{"compound": "Fe5Al3 intermetallic", "space_group": "Cmmm", "method": "DFT (PBEsol)", "volume [Å³/atom]": 11.1}
{"compound": "ZnTaNbSb3 (zinc tantalum niobium antimonide)", "space_group": "I212121", "method": "DFT (PBEsol)", "volume [Å³/atom]": 19.7}
{"compound": "Sr2Sb2O2Se3", "space_group": "C2/m", "method": "DFT (PBEsol)", "volume [Å³/atom]": 23.2, "lab value": "Sr2Sb2O2Se3 (P21/c): volume 24.05 Å³/atom (295 K, diffraction)"}
{"compound": "TiSn2PtS8 (titanium tin platinum sulfide)", "space_group": "Cm", "method": "r²SCAN+rVV10", "volume [Å³/atom]": 21.2}
{"compound": "TlGeTe3", "space_group": "P-31m", "method": "r²SCAN+rVV10", "volume [Å³/atom]": 32.1}
{"compound": "Ti3WAlCo intermetallic", "space_group": "Amm2", "method": "EAM (force field)", "volume [Å³/atom]": 16.4}
{"compound": "NbPt2Al5 intermetallic", "space_group": "I4/mmm", "method": "SCAN+rVV10", "volume [Å³/atom]": 15.0}
{"compound": "CaMg2NiSe4 (calcium magnesium nickel selenide)", "space_group": "Fmmm", "method": "DFT (PBEsol)", "remark": "doubtful: it relaxed to a cell whose proportions differ from the given one's by over 8%", "volume [Å³/atom]": 20.3}
{"compound": "ordered Ba0.25Ca0.75O3", "space_group": "C2", "method": "DFT (PBEsol)", "volume [Å³/atom]": 13.2}
{"compound": "RbAuCl4", "space_group": "C2/c", "method": "DFT (PBEsol)", "volume [Å³/atom]": 29.0, "lab value": "volume 29.33 Å³/atom (diffraction)"}
{"compound": "Ag3TeSe4", "space_group": "Cmmm", "method": "DFT (PBEsol)", "volume [Å³/atom]": 21.2}
{"compound": "HfZrB (hafnium zirconium boride)", "space_group": "C2/m", "method": "PET-OMAD-S (machine-learned potential)", "volume [Å³/atom]": 16.3}
{"compound": "UCd2O5", "space_group": "C2/c", "system": "+2% biaxial strain in the (001) plane", "method": "r2SCAN meta-GGA", "volume [Å³/atom]": 14.8}
{"compound": "KNbS2 (potassium niobium sulfide)", "space_group": "P-6m2", "method": "MS2", "volume [Å³/atom]": 20.0, "lab value": "KNbS2 (P63/mmc): volume 19.65 Å³/atom (diffraction)"}
{"compound": "4H-SiC", "space_group": "P63mc", "system": "starting from P63mc structure 2", "method": "DFT (PBEsol)", "volume [Å³/atom]": 10.4, "lab value": "SiC (R3m): volume 10.35 Å³/atom (diffraction)"}
{"compound": "AuSn2Bi intermetallic", "space_group": "P21/m", "method": "PET-OMat-S (machine-learned potential)", "volume [Å³/atom]": 26.3}